VZn3 (P63/mmc) by r²SCAN+D3(BJ)-ATM => volume per atom 13.6 Å3/atom [measured: VZn3 (Pm-3m): volume = 14.24 Å³/atom (diffraction)]